Simulation summary

Compound	Space group	System	observed	Method	Remark	Result
Fe6Ga	R-3m, no. 166	-	-	r²SCAN	-	net spin moment 2.17 μB/atom
CuCdAlS3	Cm, no. 8	K-on-Al substitution (K_Al)	-	the study of a defect (r²SCAN, against HSE06's band edges)	-	defect formation energy E_f (EF at midgap, most favorable chemical potentials) 2.11 eV
ZnCr2O4	Fd-3m	(100) surface	-	r²SCAN	on (100), N next to Cr, H to O	r2SCAN activation energy for dissociation of adsorbed NH3 1.29 eV; r²SCAN transition state energy for dissociative chemisorption of NH3 -0.166 eV
Fe7Si4O16	P1, no. 1	-	-	r²SCAN+U	-	formation energy per atom -2.23 eV/atom
Bi3AsS6	P21/m, no. 11	-	-	HSE	-	computed minimum direct energy gap 1.21 eV; computed band gap in the presence of spin-orbit coupling 0.96 eV
Ca2Ti3O8	C2/m, no. 12	-	-	HSEsol	-	computed band gap 4.47 eV
LiLaBi	P63/mmc, no. 194	-	-	r²SCAN+rVV10	-	net spin moment 0.00 μB/atom
Ag3Au2Sn	R32, no. 155	-	-	r²SCAN	-	ρ_calc 12.65 g/cm3; E_compound − E_competing phases 50 meV atom⁻¹; E_coh per atom 3.15 eV/atom; electronic density of states at the Fermi level N(EF) 0.29 per eV per atom
InAlN2	Pna21, no. 33	-	Al0.5In0.5N (alloy, wurtzite, P63mc): optical gap 2.56 eV (film, sputtered on sapphire, degenerate n-type 10^20-10^21 cm-3, Burstein-Moss shifted)	HSE	-	computed band gap 2.78 eV
TbDy3Al8	R3m, no. 160	-	-	r²SCAN	-	ρ_calc 5.95 g/cm3; E_compound − E_competing phases 1 meV atom⁻¹; electronic density of states at the Fermi level N(EF) 0.67 per eV per atom
Sm2BeGa2O7	P-421m, no. 113	-	-	r²SCAN	4f moments left out	net spin moment 0.00 μB/atom
Al4Sb3As	P-43m, no. 215	(110) slab	-	r²SCAN+rVV10	-	electron affinity Eea calculated with a semilocal XC functional 3.88 eV; ionization potential (semilocal DFT) 5.12 eV
CaSn(BO3)2	R-3	-	-	a hybrid's calculation of manganese's light (HSE06 ΔSCF on r²SCAN+U's structure, scaled to measurement)	-	Mn²⁺ photoluminescence (PL) energy 2.342 eV
K2ZnSnSe4	I-42m, no. 121	-	-	HSE	-	computed band gap 2.77 eV
L12 MnPd3	Pm-3m	(111) surface	-	r²SCAN	on (111), next to Pd	adsorption energy ΔE_ads of H2 dissociated into neighboring fragments, calculated with r2SCAN -0.90 eV
V6MnGa	R-3m, no. 166	-	-	r²SCAN	-	incompressibility 127 GPa
Ba2Mg(AsO4)2	P21/c, no. 14	-	-	r²SCAN	-	atomic volume 15.8 Å³ per atom
Si2(CN2)N2	Aea2, no. 41	-	-	evGW0	-	computed band gap 7.42 eV
Ba2SrTeO6	C2/m, no. 12	-	-	a hybrid's calculation of manganese's light (HSE06 ΔSCF on r²SCAN+U's structure, scaled to measurement)	-	Mn²⁺ photoluminescence (PL) energy 2.393 eV
In3GaO6	Ia-3, no. 206	interstitial H atom (H_i)	-	the study of a defect in DD-RSH-CAM (in r²SCAN's lattice)	-	H⁺ interstitial formation energy for EF at the top of the valence band (DD-RSH-CAM, chemical potential set by H2 gas) -2.88 eV
Ag2SnSe2S	Cmc21, no. 36	-	-	HSE06+D3	-	computed minimum direct energy gap 0.98 eV; computed band gap in the presence of spin-orbit coupling 0.89 eV; ρ_calc 5.71 g/cm3; E_compound − E_competing phases 49 meV atom⁻¹
U2GaAl3	R-3m	(10-11) surface	-	r²SCAN	-	specific surface energy 1.35 J m-2
Tb3P2S	Immm, no. 71	-	-	r²SCAN+rVV10	4f moments left out	net spin moment 0.00 μB/atom
Hf2V3Co	R-3m, no. 166	(20-25) slab, no spin	-	r²SCAN	-	specific surface energy 2.84 J m-2
Ni15Ti4O24	P-3m1, no. 164	-	-	r²SCAN	-	atomic volume 10.0 Å³ per atom
Hf2(CN2)N2	P-3m1, no. 164	-	-	r²SCAN+rVV10	-	G 26 GPa; modulus of elasticity 75 GPa
Hf3TaC4	R-3m, no. 166	-	-	r²SCAN	-	G 213 GPa; modulus of elasticity 504 GPa
stannite copper cadmium tin sulphide	I-42m, no. 121	-	-	r²SCAN	-	lowest energy change on exchanging the positions of two dissimilar atoms 0.26 eV
β1-NdMg3	-	-	volume 25.23 Å³/atom (diffraction)	r²SCAN	-	atomic volume 25.3 Å³ per atom
baddeleyite-type tantalum oxide nitride	-	-	smallest direct gap 2.67 eV (powder, optical)	HSE	-	computed minimum direct energy gap 3.38 eV
BaNbS3	P63/mmc, no. 194	-	-	GGA-PBEsol	-	incompressibility 57 GPa
Bi2MoO4(TeO3)2	C2/c, no. 15	-	-	r²SCAN+rVV10	-	formation energy per atom -1.54 eV/atom